{"formula": "BiCuSeO", "sg": "P4/nmm", "case": "-1% biaxial strain in the (110) plane", "xc": "LDA", "computed band gap Eg [eV]": 0.22, "observed": "BiCuSeO (P4/nmm): optical gap = 0.8 eV (at room temperature, by diffuse reflectance, on a powder)"}
{"formula": "Ag3AsSe3", "sg": "R3c, no. 161", "case": "under biaxial strain of +1.5% in the (0001) plane", "xc": "GLLB-SC", "computed band gap Eg [eV]": 1.17}
{"formula": "Co3Fe4Ni", "sg": "Pmm2, no. 25", "xc": "PBEsol", "computed band gap Eg [eV]": 0.00}
{"formula": "AuTe2I", "sg": "Pmma", "case": "+3% biaxial strain in the (010) plane", "xc": "r2SCAN", "computed band gap Eg [eV]": 0.00}
{"formula": "GeO8Zr3", "sg": "Pmmm, no. 47", "case": "at the lattice parameters of Sn3GeO8", "xc": "HSE06@PBE", "computed band gap Eg [eV]": 3.44}
{"formula": "BiC2V", "sg": "P3m1, no. 156", "xc": "PBE+D3(BJ)", "computed band gap Eg [eV]": 0.00}
{"formula": "Hf3O8Ti", "sg": "Immm, no. 71", "case": "under biaxial strain of +0.75% in the (001) plane", "xc": "PBEsol", "computed band gap Eg [eV]": 2.54}
{"formula": "huntite-type B4Fe3LaO12", "xc": "r2SCAN", "remark": "not the ground state", "computed band gap Eg [eV]": 1.52}